Computed values

CsPbBi [Imm2]
functional: r2SCAN
N_v*K* for electrons (n = 10²⁰ cm⁻³, T = 600 K): 5.4
Fermi surface complexity factor at 600 K for a hole concentration of 10²⁰ cm⁻³: 4.1
ratio of best-axis to polycrystalline power factor (p-type): 2.82

BaCu₄As₂ [R3̄m]
functional: r2SCAN+rVV10
ρ: 7.30 g/cm3
signed distance to the hull of all other phases (positive above): 47 meV per atom
cohesive energy of the solid: 3.96 eV atom⁻¹
density of states at the Fermi level: 0.24 per eV per atom

SrAuSn3 [I4mm]
functional: r2SCAN
ρ: 7.66 g/cm3
signed distance to the hull of all other phases (positive above): 46 meV per atom
cohesive energy of the solid: 3.44 eV atom⁻¹
density of states at the Fermi level: 0.27 per eV per atom

RaHf₄S₈ [R3m]
functional: r2SCAN
calculated VBM–CBM gap: 0.00 eV

cubic RbMgCl₃
functional: r2SCAN+rVV10
atomic volume: 24.6 Å³ per atom
experimental value: RbMgCl3 (P63/mmc): volume 25.54 Å³/atom (diffraction)

Ba₂BrF₂ [P4/nmm]
functional: optB86b-vdW
formation energy: -3.13 eV atom⁻¹

Cs₂CaGeCl₆ [Fm3̄m]
functional: r2SCAN
electronic contribution to the dielectric constant from r2SCAN: 3.19

Mo₂In₇C [P3̄m1]
functional: r2SCAN, from the optical spectrum
free-carrier plasma frequency ω_p: 5.14 eV

Li₂TiO₃ [C2/c]
functional: r2SCAN+U
volumetric specific heat at 298 K from r2SCAN+U harmonic phonons: 3.53 MJ/(m³·K)

beta-CsBiS2 [P21/c]
functional: r2SCAN+rVV10
ρ: 4.88 g/cm3
cohesive energy of the solid: 3.25 eV atom⁻¹

Sc₃Rh₃SiP₂ [P6̄2m]
functional: PBEsol
formation energy: -1.37 eV atom⁻¹

ZrTaRu₂ [Fm3̄m]
functional: r2SCAN
ρ: 11.98 g/cm3
signed distance to the hull of all other phases (positive above): 57 meV per atom
cohesive energy of the solid: 7.08 eV atom⁻¹
density of states at the Fermi level: 0.74 per eV per atom

Li2PdSb [P63/mmc]
functional: r2SCAN
formation energy: -0.60 eV atom⁻¹

PbBiInSe₃ [P3m1]
functional: r2SCAN
calculated VBM–CBM gap: 0.15 eV

Mg₂RhB₆ [Cmmm]
functional: r2SCAN
remark: metallic, and in good metals electrons carry most of the heat
Debye-averaged speed of sound: 6.16 km/s
maximum sound velocity over all directions: 10.52 km/s
lowest elastic wave velocity along any direction: 4.29 km/s
polycrystalline specific acoustic impedance ρv_L: 39.8 MRayl
minimum lattice thermal conductivity at room temperature (Cahill model): 1.69 W/mK

PtS [P4₂/mmc]
functional: HSE06, on the structure from r2SCAN
HSE06 electronic dielectric constant: 10.44

PbZnF6 [R-3]
functional: HSE06
calculated minimum direct energy gap: 4.09 eV

LiNpO₄ [R3̄m]
functional: r2SCAN
calculated VBM–CBM gap: 1.48 eV

bixbyite-type Cr₂O₃
functional: HSE06
magnetization M: 0.15 μ_B/atom

BaTaO3 [Pm-3m]
functional: anisotropic Eliashberg theory in r2SCAN
superconducting transition temperature from anisotropic Eliashberg theory with the r2SCAN functional: 0.0 K

Zn₂(NH₂)F₃ [Cm]
functional: r2SCAN
high-frequency dielectric constant ε_∞: 2.49

MoSi2-type Zr2Pd [I4/mmm]
functional: r2SCAN
ρ: 7.99 g/cm3
signed distance to the hull of all other phases (positive above): -37 meV per atom
cohesive energy of the solid: 5.65 eV atom⁻¹
density of states at the Fermi level: 0.61 per eV per atom
experimental value: Zr2Pd (amorphous): density 7.84 g/cm³ (melt-spun metallic glass, nominal composition)

Li₃AlF₆ [Pna2₁]
functional: r2SCAN+rVV10
atomic volume: 9.2 Å³ per atom

YFeSi [P4/nmm]
functional: r2SCAN
r.m.s. velocity on the Fermi surface: 2.28 10⁵ m/s
ω_p↑² − ω_p↓² (↑ majority spin, ↓ minority spin): 1.3 eV²

NbSe₂Br₂ [C2/m]
functional: r2SCAN with independent particles and HSE06's gap
variation of the optical absorption onset with polarisation: 1.07 eV

YNi₄P₂ [P4₂/mnm]
functional: r2SCAN, from the optical spectrum
free-carrier plasma frequency ω_p: 2.82 eV

LiSbO₃ [R3c]
functional: r2SCAN+rVV10
formation energy: -1.89 eV atom⁻¹

Hf₂PdCu [Fm3̄m]
functional: PBE
magnetization M: 0.00 μ_B/atom

Na₂PdO₂ [Immm]
functional: r2SCAN
ρ: 4.55 g/cm3
signed distance to the hull of all other phases (positive above): -78 meV per atom
cohesive energy of the solid: 3.62 eV atom⁻¹
experimental value: Na2PdO2 (orthorhombic): density 4.6 g/cm³ (X-ray density, X-ray diffraction)

Ti₄AlC₂P [P6̄m2]
functional: PBEsol
ρ: 4.38 g/cm3
density of states at the Fermi level: 0.53 per eV per atom

Na₃Li₃Te₂F₂ [R3̄m]
functional: HSE06+D3
formation energy: -1.87 eV atom⁻¹

SnO [P2₁/c]
functional: optB86b-vdW
atomic volume: 19.6 Å³ per atom
experimental value: SnO (P4/nmm): volume 17.48 Å³/atom (diffraction)